Calculated properties

formula, symmetry, system, theory, remark, result, measured
C₁₀H₈Cl₂F₂N₂Pt, "P1̄, triclinic", at 1.5 GPa, rVV10, -, volume per atom 10.7 Å³/atom, "C10H8Cl2F2N2Pt (P-1) at ambient pressure: volume = 11.95 Å³/atom (150 K, diffraction)"
BaCaSr₂Zn₂Bi₄, "Cm, monoclinic", "+3% biaxial strain in the (001) plane, other dimensions held", r²SCAN, doubtful: the gap is so narrow that the bands may be crossed or inverted, calculated Eg^dir 0.122 eV, -
Pt₃ZnSb₂, "Cmcm, orthorhombic", -, HSE06, -, calculated band gap 0.00 eV, -
Pb₅Si₄C₃, "Pm, monoclinic", -, PBEsol, -, volume per atom 22.7 Å³/atom, -